Simulation summary

HSE12s run on Tl2LiMnH6 [P-3m1] (remark: doubtful) finished: calculated band gap = 1.26 eV
HSE06 hybrid DFT run on Ag2CdZn3Ga2S8 [P1], at 8 GPa finished: calculated band gap = 3.02 eV
rev-vdW-DF2 run on MoO3-II [P21/m], +1.5% uniaxial strain along [100] finished: calculated band gap = 2.04 eV; vs experiment: unstrained MoO3 (Pnma): optical gap = 3.05 eV
PBEsol+SOC run on Ti2Rh2Co2ZnAl [P-4m2] finished: calculated band gap = 0.00 eV
mBJ run on Ca2GaNbO6 [I4/m] finished: calculated band gap = 4.58 eV
HSEsol run on Ir8Si [I4/mmm] finished: calculated band gap = 0.00 eV
WC run on MnNi2Pd2Cu3 [P4mm] finished: calculated band gap = 0.00 eV
DFT (PBEsol) run on CdGa4Bi4Se [R3m] finished: calculated band gap = 0.00 eV
DFT-LDA run on BeTl2PbTe4 [Fmm2] finished: calculated band gap = 0.00 eV
TASK run on Hg3GeO4 [P1], -1.5% biaxial strain in the (100) plane finished: calculated band gap = 2.59 eV
evGW0@r²SCAN run on Ga2AlN3 [P3m1], +2% biaxial strain in the (0001) plane finished: calculated band gap = 3.99 eV; vs experiment: Ga2AlN3 (alloy, P63mc): band gap = 4.09 eV (film, photoluminescence peak)
HSE06 hybrid DFT run on TiSSe [I212121], +2% uniaxial strain along [010], other dimensions held finished: calculated band gap = 1.71 eV